Calculated properties

crystal	space group	case	experiment	method	remark	result
tetragonal MnCo₂AgN	P4/mmm, #123	-	-	DFT-HSE06	-	electronic density of states near the Fermi level (within about 0.2 eV) 0.167 states/eV per atom; spin polarization near the Fermi level -48.40 %; largest atomic spin magnetic moment 3.690 μB
tetragonal NaHS	I4/m, #87	-2.4% (001) biaxial strain	-	SevenNet-0 (machine-learned potential)	-	average volume per atom 18 Å³/atom
rhombohedral SiP	R3̄m, #166	-	SiP (Cmc21): volume = 20.64 Å³/atom (293 K, diffraction)	rVV10	-	average volume per atom 21 Å³/atom
TaW5	P-1	-	-	HISS+SOC	-	average volume per atom 16 Å³/atom
monoclinic ordered Mg₀.₂₅Cd₀.₅Zn₀.₂₅Se	Pm, #6	at 0.5 GPa	-	DFT (LDA)	-	average volume per atom 25 Å³/atom
orthorhombic Al₄Sb₃Se	Pmm2, #25	at the lattice parameters of Sc₄Sb₃Se	-	DFT-PBEsol	-	electronic density of states near the Fermi level (within about 0.2 eV) 0.381 states/eV per atom
Cu2ZrP2	P-3m1	+1.5% uniaxial strain along [0001]	-	vdW-DF3-opt1	-	theoretical band gap 0.0 eV
tetragonal ordered Mo₀.₅W₁.₅Nb	P4/mmm, #123	-	-	optB88-vdW	-	theoretical band gap 0.0 eV
AuC2N3	Cmcm	-1.2% biaxial strain in the (001) plane	-	DD-RSH-CAM	doubtful: the step to a band edge, which was taken from another method's bands, may not hold here	theoretical band gap 4.5 eV
Ti2CuAl8	P4/mmm	-	-	DFT-r2SCAN	-	ρ_calc 3.635 g cm⁻³; average nearest-neighbor distance ⟨d_NN⟩ 2.623 Å; a-axis lattice constant 4.026 Å; c-axis lattice parameter 10.57 Å; average Cu-site bond length (8 nearest neighbors) 2.453 Å
ZnO	I4/m	-	ZnO (P63mc): volume = 11.80 Å³/atom (diffraction)	vdW-DF2	-	average volume per atom 15 Å³/atom
orthorhombic BeZn₄SeTe₄	Imm2, #44	+0.75% (001) biaxial strain	-	DFT-PBEsol	-	static dielectric constant κ 11
tetragonal V₄RhAu₃	I4/mmm, #139	at the lattice parameters of Ta₄RhAu₃	-	SevenNet-0 (machine-learned potential)	doubtful: it relaxed to a cell whose proportions differ from the given one's by over 8%	lowest zone-center optical phonon frequency (negative if imaginary) -128.4 cm^-1
tetragonal Nb₂TiMo₂	I4/mmm, #139	-	-	PET-OMat-S (machine-learned potential)	-	bulk modulus 178 GPa
orthorhombic Y₂AlN₃	Immm, #71	-	-	PBE0+SOC	-	theoretical band gap 2.3 eV
monoclinic Ca₆Al₂C	C2/m, #12	-	-	MACE-MPA-0 (machine-learned potential)	without LO-TO splitting	highest Γ-point phonon frequency 366 cm^-1
trigonal Ga₅Sb₃N₆As₂	P3m1, #156	-	-	WC	-	electronic density of states near the Fermi level (within about 0.4 eV) 0.264 states/eV per atom
trigonal BaRhSbO₆	P312, #149	-	-	PBEsol+DMFT	-	theoretical band gap 0.0 eV
orthorhombic ordered Sc₀.₅Al₀.₅N	Pmc2₁, #26	uniaxial [010] strain of +1.5%	-	PET-MAD-S 1.6 (machine-learned potential)	doubtful: it relaxed to a cell whose proportions differ from the given one's by over 8%	total energy per atom referenced to zero strain 1.162 meV atom⁻¹; uniaxial stress (tension positive) 1.810 GPa
monoclinic ordered Al₀.₂₅In₀.₇₅P₀.₇₅Sb₀.₂₅	Pm, #6	+2.4% axial strain along [100] at fixed cross-section	-	DFT-r2SCAN	-	total energy per atom referenced to zero strain 4.398 meV atom⁻¹; uniaxial stress (tension positive) 2.204 GPa
rhombohedral ordered PbSnS₁.₅Se₀.₅	R3̄m, #166	uniaxial [0001] strain of -3%	-	r2SCAN+rVV10	-	average volume per atom 26 Å³/atom
hexagonal BaCuSn	P6̄m2, #187	-	-	WC	-	lowest zone-center optical phonon frequency (negative if imaginary) 76.82 cm^-1
B5N4As	Imm2	-	-	DFT-PBEsol	-	average volume per atom 7 Å³/atom
tetragonal ordered CdGe₀.₅Si₀.₅N₂	I4̄, #82	-	-	MACE-MPA-0+D3(BJ) (machine-learned potential)	-	lowest zone-center optical phonon frequency (negative if imaginary) 105.0 cm^-1